According to r2SCAN+rVV10, orthorhombic TlFeBr3 (space group Pnma) has a density of 6.09 g/cm3, a formation energy with respect to competing phases of -24 meV per atom and an atomisation energy per atom of 3.15 eV/atom. At the HSE06 hybrid DFT level, Sc2HfO5 (space group Cmc21) shows a calculated minimum direct band gap of 6.58 eV. At the r2SCAN+rVV10 level, rhombohedral BaIn2I6 (space group R3) shows an enthalpy of formation of -1.03 eV/atom. At the Boltzmann equation in r2SCAN+rVV10 level, Cd2ZnTe3 (space group Cc) shows a relative coherence contribution to the lattice thermal conductivity at 300 K (BTE, r2SCAN) of 3.06 %, a lattice thermal conductivity anisotropy ratio κ_max/κ_min at 300 K (BTE, r2SCAN) of 1.11, a r2SCAN BTE phonon thermal conductivity κph in the direction of poorest heat conduction at 300 K of 3.81 W m⁻¹ K⁻¹, a r2SCAN BTE mode-averaged phonon linewidth normalized by frequency at 300 K of 1.87 % and an average lattice thermal conductivity at 300 K from the Boltzmann transport equation with r2SCAN of 4.04 W m⁻¹ K⁻¹. According to Meep, on r2SCAN+rVV10, hexagonal Ir2SnSb (space group P-6m2) has a contrast of the reticle's dense line/space pattern of 93.7 % and a reticle-induced offset in best focus between two pitches of 7.2 nm. According to r2SCAN meta-GGA, orthorhombic Th5As4Se(011) surface (space group Immm) has a surface energy γ of 1.08 J/m². At the harmonic phonons (r2SCAN, with PBEsol+U's Born charges) level, Ti2Si2O7 (space group C2/m) shows a r2SCAN frequency of the lowest optical mode at Γ (negative values denote imaginary frequencies) of 122 cm-1, a r2SCAN maximum zone-center phonon frequency without the nonanalytic correction of 1185 cm-1, a min. cell-doubling phonon freq. (r2SCAN, imaginary as negative) of 84 cm-1, a most negative vibrational frequency with the r2SCAN meta-GGA (0 if all frequencies are real) of 0 cm-1, an upper limit of the r2SCAN phonon spectrum of 1250 cm-1 and a r2SCAN phonon frequency averaged over all modes of 477 cm-1. According to HSE06, with r2SCAN's spin-orbit correction, tetragonal CsMg4Sb2P (space group P4/mmm) has a calculated band gap energy Eg of the photodiode material of 1.19 eV. At the r2SCAN meta-GGA level, SnSi3O8 (space group P3221) shows a net magnetization of 0.00 μ_B/atom. At the r2SCAN+rVV10 level, tetragonal Ba2Sr2As2O (space group I4/mmm) shows an enthalpy of formation of -1.91 eV/atom. At the Boltzmann equation in r2SCAN+rVV10 level, orthorhombic InSiSb (space group Imm2) (remark: without scattering by electrons) shows a lattice thermal conductivity anisotropy ratio κ_max/κ_min at 300 K (BTE, r2SCAN) of 1.75, a r2SCAN BTE phonon thermal conductivity κph in the direction of poorest heat conduction at 300 K of 8.28 W m⁻¹ K⁻¹ and an average lattice thermal conductivity at 300 K (r2SCAN+rVV10) of 10.9 W m⁻¹ K⁻¹. At the r2SCAN+U level, monoclinic CuMg2V2O8 (space group P21/c) (remark: the magnetic order is undecided) shows a maximum atomic magnetic moment μ_max of 0.67 μ_B, a μ0M of 0.08 T and an E(lowest non-FM order) − E(FM) of 0.0 meV per magnetic atom. According to r2SCAN+rVV10, Er5Al (space group C2/m) has a K0 of 48 GPa. According to r2SCAN meta-GGA, orthorhombic TaWMo (space group Fmm2) has a V/N of 16.4 Å^3/atom. At the vdW-DF3-opt2 level, Sc3Te4 (space group R3m) shows a calculated electronic band gap of 0.00 eV. At the HSE06 hybrid DFT level, cubic silicon dicarbodiimide (Si(CN2)2) (space group Pn-3m) shows a calculated minimum direct band gap of 5.57 eV. At the strained cells' levels (r2SCAN, without spin-orbit coupling) level, rhombohedral As4Te3Se3 (space group R3m) shows a valence-band deformation potential of 2.4 eV. At the r2SCAN meta-GGA level, Ag2CdSiSe2S2 (space group Pc) shows a modulus of rigidity (G) of 15 GPa and a tensile modulus of 41 GPa. According to r2SCAN meta-GGA, tetragonal CuCd2GaS4(101) surface (space group I-42m) has a surface energy γ of 0.52 J/m². At the Boltzmann equation in r2SCAN level, tetragonal LaSnO (space group P4/nmm) shows a r2SCAN coherence fraction κC/(κP + κC) at 300 K of 3.42 % and a mode-averaged phonon linewidth normalized by frequency at 300 K with the r2SCAN meta-GGA of 4.7 %. At the r2SCAN+rVV10 level, Ag3HgBr3 (space group C2/m) shows an enthalpy of formation of -0.27 eV/atom. According to optB86b-vdW, α-titanium nitride bromide has a V/N of 18.3 Å^3/atom. Experimentally, it has a volume of 18.26 Å³/atom (diffraction). At the the Bethe-Salpeter equation for an X-ray absorption spectrum (on r2SCAN's bands) level, Cu2MgSiTe3S (space group Cm) shows a BSE absorption cross-section at the first S K-edge peak of 0.13 Mb. According to r2SCAN meta-GGA, orthorhombic Al4As2O9 (space group Pbam) has a net magnetization of 0.00 μ_B/atom.